Simulation summary

Al₂In₂AsSb₃ (Pmm2), -1.6% biaxial strain in the (100) plane by PBE → harmonic mean of the directional hole effective masses 0.105 m0
low quartz (silica), +2.4% biaxial strain in the (0001) plane, other dimensions held by PBEsol → theoretical direct band gap 5.871 eV [expt.: unstrained SiO2 (P42/mnm): optical gap = 8.75 eV (single crystal, 290 K, optical absorption threshold)]
Al₂YLaO₆ (P4/mmm) by PET-OMat-S (machine-learned potential) → V/N 10.6 Å^3/atom
Ge₃Si (P3m1), +3.6% shear strain between [1-100] and [0001] by PBEsol → frequency of the lowest Γ-point optical mode (negative values denote imaginary frequencies) 57.43 cm-1
NbZrSr₂O₆ (P4/mmm) by PBEsol → cell length a 4.076 angstrom, c-axis length 8.156 angstrom, theoretical density 5.580 g/cm^3, average distance from each atom to its closest neighbor 2.191 angstrom
Al₃InO₆ (R3) by PBE0 → theoretical E_gap 5.97 eV
HgCd₂MgS₄ (P1) by PBEsol → cell length a 4.118 angstrom, lattice constant b 7.084 angstrom, c-axis length 7.840 angstrom, theoretical density 4.919 g/cm^3, average distance from each atom to its closest neighbor 2.491 angstrom
ZnSnS₂ (P6̄m2) by LDA → V/N 25.2 Å^3/atom
rock-salt LaS (Fm-3m), +1% biaxial strain in the (001) plane by PET-OMat-S (machine-learned potential) → V/N 25.8 Å^3/atom [expt.: unstrained LaS (Fm-3m): volume = 25.08 Å³/atom (diffraction)]
MoWO₆ (Imma), at 3 GPa by PET-OMAD-S (machine-learned potential) → V/N 13.7 Å^3/atom
GeSb2SeTe3, sheet, +1.2% biaxial strain in its plane by PBEsol (remark: doubtful) → electron affinity χ 5.01 eV
GaAlPAs (P3m1), -1% biaxial strain in the (0001) plane by PBEsol → lattice strain Δd/d0 of the (0001) planes 0.464 %
FeMnTa₂ (P4/mmm) by PBEsol → ΔEf -0.23 eV per atom
Hf2SiGeO8 (Pmmm) by PBEsol → theoretical density 7.583 g/cm^3, average distance from each atom to its closest neighbor 1.916 angstrom, cell length a 3.005 angstrom, lattice constant b 6.469 angstrom, c-axis length 6.599 angstrom, mean distance d_avg of the 6 nearest atoms from the Hf site 2.027 angstrom
MoReTe4 (P-6m2), at 3 GPa by vdW-DF-C09 → density of states within about 0.2 eV of the Fermi energy 0.582 states/eV per atom
GaTlZnO₄ (R3m), +1% uniaxial strain along [11-20] by PET-OMAD-S (machine-learned potential) → V/N 12.3 Å^3/atom
SnGeSe2, sheet by PBEsol (remark: doubtful) → ionization potential (IP) 4.22 eV
bcc iron (Im3̄m) by PBE → net magnetization 2.20 Bohr magnetons per atom [expt.: saturation moment per atom = 2.22 μB (from saturation magnetisation)]
Ba₂SrF₆ (P3̄m1) by r2SCAN (remark: doubtful) → harmonic mean of the directional hole effective masses 6.157 m0
CoZrN2Cl (F222) by SevenNet-l3i5 (machine-learned potential) (remark: doubtful) → maximum zone-centre phonon frequency ω_max of the modelled cell 735.3 cm-1
PtPdCo4 (R-3m) by PBE → density of states within about 0.2 eV of the Fermi energy 1.052 states/eV per atom, largest local spin magnetic moment μ_spin 1.968 μB
ZnPbSSe (Pmm2) by PBE → cell length a 4.137 angstrom, lattice constant b 5.550 angstrom, c-axis length 4.614 angstrom, theoretical density 6.013 g/cm^3, average distance from each atom to its closest neighbor 2.593 angstrom
barium magnesium niobate (Ba₃MgNb₂O₉) (P3̄m1), at 2.5 GPa by WC → harmonic mean of the directional hole effective masses 1.196 m0
In₄Se₃S (Cm), +1.5% biaxial strain in the (100) plane by PBE+D3(BJ) → strain energy per atom 2.898 meV atom⁻¹, direction-averaged in-plane stress σip (positive for tension) 1.072 GPa